formula & space group & system & observed & functional & remark & average volume per atom [Å3/atom] \\
\hline
AlCuNi & No. 107 & - & - & PET-OMat-S (machine-learned potential) & - & 12.1 \\
ordered Ba$_{0.5}$Sr$_{0.5}$HfO$_{3}$ & No. 123 & - & - & DFT-PBEsol & - & 14.2 \\
As$_{2}$CdSrZn & No. 156 & under biaxial strain of +2% in the (0001) plane & - & SevenNet-l3i5 (machine-learned potential) & - & 25.6 \\
wurtzite cadmium(II) telluride & - & optimized starting from the Cmc2_1 phase & CdTe (F-43m): volume 34.01 Å³/atom (diffraction) & PET-OMat-S (machine-learned potential) & - & 36.4 \\
Nb$_{2}$O$_{6}$PbSr & No. 123 & - & - & DFT-PBE & - & 13.5 \\
AgAlMn$_{2}$ & No. 123 & ferromagnetic & - & DFT (LDA) & - & 13.2 \\
half-Heusler BiDyPt & - & - & - & MACE-MPA-0 (machine-learned potential) & not the ground state & 25.3 \\
HgY & No. 166 & - & HgY (Pm-3m): volume 24.92 Å³/atom (diffraction) & WC & - & 26.9 \\
B$_{4}$CrGd & No. 55 & - & - & PBE+U & - & 10.0 \\
AlGaInN$_{3}$ & No. 9 & - & - & SevenNet-0+D3(BJ) (machine-learned potential) & - & 12.3 \\
SnGe2SiO8 & P3 & at 5 GPa & - & DFT-PBEsol & - & 16.3 \\
ordered HfTa$_{0.5}$Nb$_{0.5}$C$_{2}$ & No. 74 & Imma-ordered, unlike-pair fraction 62% & - & PET-MAD-S 1.6 (machine-learned potential) & - & 11.7 \\
MoNbSe$_{8}$W$_{2}$ & No. 25 & -1.5% uniaxial deformation along [001] & - & GFN1-xTB (tight binding) & - & 18.5 \\
HfSn2SiO8 & Cmmm & - & - & DFT-PBE & - & 11.6 \\
Al2AsSb & R3m & - & - & PET-OMat-S (machine-learned potential) & - & 26.8 \\
Ag$_{3}$Ni$_{3}$Sn$_{2}$ & No. 25 & -0.8% uniaxial deformation along [001] & - & MACE-MPA-0 (machine-learned potential) & - & 16.1 \\